Benchmark for CaF2 (Fm-3m)

Lattice thermal conductivity at 300 K. Calculations give 8.867 W/(m K) with PET-OMAD-S (machine-learned potential), 8.657 W/(m K) with PET-MAD-S 1.6 (machine-learned potential), 6.928 W/(m K) with PET-OMat-S (machine-learned potential), 10.9 W/(m K) with Boltzmann equation in r2SCAN, 11 W/(m K) with DFT-r2SCAN, 9.544 W/(m K) with PET-MAD-S 1.6+D3(BJ) (machine-learned potential), 8.17 W/(m K) with Boltzmann equation in the hybrid HSE06, by the Boltzmann equation in HSE06 and 9.392 W/(m K) with DFT-PBEsol. In the lab it is 10 W/(m K) (thermal conductivity, 295 K).

Lattice constant a. Calculations give 5.425 Å with DFT-PBEsol, 5.468 Å with DFT-HSE06, 5.464 Å with PBE0, 5.448 Å with AM05, 5.439 Å with DFT-r2SCAN, 5.435 Å with r2SCAN-L, 5.511 Å with DFT-PBE, 5.611 Å with RPBE, 5.587 Å with revPBE, 5.448 Å with MS2, 5.429 Å with r2SCAN+D4, 5.326 Å with DFT (LDA), 5.405 Å with OFR2 and 5.399 Å with HSEsol. In the lab it is 5.46 Å (host lattice for dilute Eu2+ doping), 5.45 Å and 5.464 Å (fluorite, 302 K, x-ray powder diffraction).

Density. Calculations give 3.22 g/cm³ with DFT-r2SCAN, 3.093 g/cm³ with DFT-PBE, 3.433 g/cm³ with DFT (LDA), 3.17 g/cm³ with DFT-HSE06, 3.26 g/cm³ with r2SCAN0, 3.248 g/cm³ with DFT-PBEsol, 3.18 g/cm³ with PBE0 and 3.26 g/cm³ with r2SCAN+rVV10. Measurements give 3.18 g/cm³ (natural).

Formation energy. Calculations give -3.788 eV/atom with RPBE, -4.005 eV/atom with PBE+D3(BJ), -3.993 eV/atom with PBE+D3, -4.096 eV/atom with PBE0, -4.245 eV/atom with DFT-r2SCAN, -4.218 eV/atom with DFT (LDA), -4.045 eV/atom with SevenNet-l3i5+D3(BJ) (machine-learned potential), -4.079 eV/atom with DFT-HSE06, -4.266 eV/atom with B3LYP, -4.128 eV/atom with rVV10, -4.085 eV/atom with BEEF-vdW, with its ensemble's spread, -3.956 eV/atom with DFT-PBEsol, -3.922 eV/atom with PET-OMat (a learned potential that was trained on PBE), at its own relaxed structure and not DFT's and -3.931 eV/atom with DFT-PBE. Measurements give -1219.6 kJ/mol, or -4.2134 eV/atom (formation enthalpy, fluorite, 298.15 K).

C66. Calculations give 32.9 GPa with DFT-PBEsol, 38.8 GPa with DFT (LDA), 36 GPa with r2SCANh, 32.7 GPa with PBE0, 28.7 GPa with DFT-PBE, 25.7 GPa with BEEF-vdW, 35.4 GPa with DFT-r2SCAN, 24.1 GPa with revPBE, 34.3 GPa with MS2, 32.4 GPa with DFT-HSE06, 35.5 GPa with OFR2, 36 GPa with r2SCAN+D4, 33 GPa with revTPSS and 32.1 GPa with rev-vdW-DF2. Measurements give 33.8 GPa (fluorite, single crystal).

Electronic dielectric constant. Calculations give 2.14 with r2SCAN shifted to the HSE06 gap, 2.26 with DFT-PBE, 2.1 with DFT-HSE06, 2.15 with HSEsol, 2.197 with r2SCAN+D3(BJ)-ATM, 2.02 with r2SCAN with independent particles and G0W0's gap, on the r2SCAN structure, 2.1 with PBE0, 2.2 with r2SCAN, on the r2SCAN+D4 structure, 2.263 with PBE+D3, 2.316 with DFT-PBEsol, 2.196 with r2SCAN+D4, 2.191 with DFT-r2SCAN, 2.14 with r2SCAN with independent particles and HSE06's gap, on the r2SCAN structure and 2.363 with DFT (LDA). Measurements give 2.045 (fluorite), 2.04 and 2.06 (fluorite, above 10^12 Hz).

TO phonon. Calculations give 255 cm⁻¹ with vdW-DF3-opt2, 251 cm⁻¹ with rev-vdW-DF2, 262 cm⁻¹ with DFT-r2SCAN, 249 cm⁻¹ with DFT-PBEsol, 246 cm⁻¹ with revTPSS, 278 cm⁻¹ with DFT (LDA), 245 cm⁻¹ with vdW-DF2, 199 cm⁻¹ with RPBE, 268 cm⁻¹ with SCAN, 215 cm⁻¹ with BEEF-vdW, 245 cm⁻¹ with DFT-HSE06, 253 cm⁻¹ with optB86b-vdW, 247 cm⁻¹ with PBE0 and 228 cm⁻¹ with DFT-PBE. Experiment gives 257 cm⁻¹ (infrared-active mode), 266 cm⁻¹ (fluorite, F1u mode, infrared), 258 cm⁻¹ (fluorite, far-IR reflectance) and 259 cm⁻¹ (fluorite, single crystal, infrared).